First-principles data

LiCa2ReO6 in Fm-3m, #225 by DFT-PBEsol → volume 11.1 Å³ per atom
Mo3Mn3IrPt in Pm by DFT (LDA) → volume 13.1 Å³ per atom
Si2GeSn in Pmma, +1.6% uniaxial strain along [100] by GFN1-xTB (tight binding) → volume 25.0 Å³ per atom
Ge2Al2S5 in P-3m1, #164 by rev-vdW-DF2 → volume 19.1 Å³ per atom
Li2AuGe in F-43m, #216 by PBE+D3(BJ) → volume 14.3 Å³ per atom; vs experiment: volume = 14.68 Å³/atom (diffraction)
WMoO6 in P21/m, #11, [001] axis strained uniaxially by +1.5% by DFT-PBE → volume 14.6 Å³ per atom
Ag2In2SeTe3 in C2, #5 by DFT-PBEsol → volume 31.3 Å³ per atom
Lu2TaPO8 in Cm by SevenNet-l3i5 (machine-learned potential) → volume 11.5 Å³ per atom
CdNi2O4 in Fd-3m, #227, (110) in-plane biaxial strain of -0.75% by SevenNet-0 (machine-learned potential) → volume 11.6 Å³ per atom
Pt2GeSi in Pmc21, #26, [010] axis strained uniaxially by -1.5% by PET-OMat-S (machine-learned potential) → volume 16.0 Å³ per atom
Ni6SiGe2 in P-6, #174 by PET-OMat-S (machine-learned potential) → volume 11.7 Å³ per atom
SnBi2S2Te2 in I-4m2 by PET-MAD-S 1.6 (machine-learned potential) → volume 29.8 Å³ per atom
Ag2Cl in P-3m1 by DFT-PBE → volume 20.0 Å³ per atom
hcp Mg in P63/mmc by MEAM (force field) → volume 23.2 Å³ per atom; vs experiment: volume = 23.24 Å³/atom (diffraction)
SnNbS4 in P3m1, #156 by r2SCAN+D3(BJ) → volume 21.3 Å³ per atom
MgLi3 in P63/mmc, #194 by r2SCAN+SOC → volume 20.5 Å³ per atom
Ce3ZrO8 in P4/mmm, #123, initial symmetry P4/mmm by SevenNet-0+D3(BJ) (machine-learned potential) → volume 12.8 Å³ per atom
Ge9Si5 in R3m, -0.8% biaxial strain in the (0001) plane by DFT-PBEsol → volume 21.4 Å³ per atom
ZrWAg2S4 in P3m1, #156 by PBE+D3(BJ) → volume 18.2 Å³ per atom
perovskite CdSnO3 by DFT-PBEsol → volume 12.2 Å³ per atom
HfTiIr2Si4 in Pm, +2% biaxial strain in the (001) plane by DFT-PBEsol → volume 14.7 Å³ per atom
HfZr2GeO8 in Cm, #8 by SevenNet-0 (machine-learned potential) → volume 13.8 Å³ per atom
CsCl-type ScCd by DFT-PBEsol → volume 21.2 Å³ per atom
Sc3GaN4 in C2/m, #12, pressure: 6 GPa by DFT-PBE → volume 10.8 Å³ per atom
Sr2TiZrO6 in P4/mmm, #123 by DFT-PBEsol → volume 13.0 Å³ per atom
SnGe in P63mc by PET-MAD-S 1.6 (machine-learned potential) → volume 29.1 Å³ per atom
RuIrSi4 in R-3m, #166 by DFT-PBEsol → volume 15.0 Å³ per atom
GeTiO4 in P-421m, #113, (001) in-plane biaxial strain of -0.8% by rigid-ion Morse (force field) → volume 9.8 Å³ per atom
Fe in I4/mmm, #139, (100) in-plane biaxial strain of -1% by PET-OMat-S (machine-learned potential) → volume 10.2 Å³ per atom; vs experiment: unstrained Fe (Im-3m): volume = 11.76 Å³/atom (298 K, diffraction)
Zn3Al2Ge3N8 in Pm, #6, [100] axis strained uniaxially by -0.8% by DFT-PBEsol → volume 11.4 Å³ per atom
CePtSi2 in Cmcm, #63 by DFT-PBE → volume 19.0 Å³ per atom; vs experiment: volume = 18.99 Å³/atom (diffraction)
LiBiPb2O6 in P4/mmm by DFT-PBE → volume 15.3 Å³ per atom